Simulation summary

Al₃In₅P₇Sb (space group Pm, no. 6), neutral Al-on-In antisite (site 2 of 5), 32-atom cell by r2SCAN -> calculated largest gap near EF 1.160 eV, calculated energy of the lowest unoccupied state relative to the highest occupied state 1.160 eV
Ga₃In₂P₅ (space group I4̄m2, no. 119), neutral Ga vacancy (site 2 of 2), 30-atom cell by HSE06 -> calculated largest gap near EF 0.838 eV, calculated energy of the lowest unoccupied state relative to the highest occupied state 0.295 eV, total spin magnetic moment of the cell 3 μB, max. atomic spin moment ms 0.360 μB [experiment: Ga0.6In0.4P (alloy, F-43m): optical gap = 1.85 eV (continuous film 3-3.5 nm thick on GaP(111), made by In ion implantation and annealing, optical absorption edge extrapolation)]
ilmenite-type ZnSiO₃ by HSEsol -> calculated largest gap near EF 5.921 eV, calculated energy of the lowest unoccupied state relative to the highest occupied state 5.921 eV
Sc₂Sr₃O₅Te (space group P4/mmm, no. 123), P-on-O substitution (4-fold site), 10% P by HSE06 -> calculated largest gap near EF 1.693 eV, calculated energy of the lowest unoccupied state relative to the highest occupied state 0.000 eV, total spin magnetic moment of the cell 1 μB, max. atomic spin moment ms 0.445 μB
Na2HgSnSe4 (space group I-4), In substituting for Hg, 1 in 4 by HSE06 -> calculated largest gap near EF 1.870 eV, calculated energy of the lowest unoccupied state relative to the highest occupied state 0.000 eV
BiCuSrS₃ (space group Cmcm, no. 63), neutral Cu-on-Sr antisite, 36-atom cell by DD-r2SCANH -> calculated largest gap near EF 1.108 eV, calculated energy of the lowest unoccupied state relative to the highest occupied state 1.103 eV, total spin magnetic moment of the cell 1 μB, max. atomic spin moment ms 0.365 μB
Na₂Te₃Mo₃O₁₆ (space group C2, no. 5), neutral interstitial Na, 24-atom cell by MN15 (remark: doubtful) -> calculated largest gap near EF 3.530 eV [experiment: undoped Na2Te3Mo3O16 (C2): band gap = 2.95 eV]
Al₅As₄Sb (space group Imm2, no. 44), neutral interstitial Li atom, 30-atom cell by HSE06 -> calculated largest gap near EF 1.362 eV, calculated energy of the lowest unoccupied state relative to the highest occupied state 0.000 eV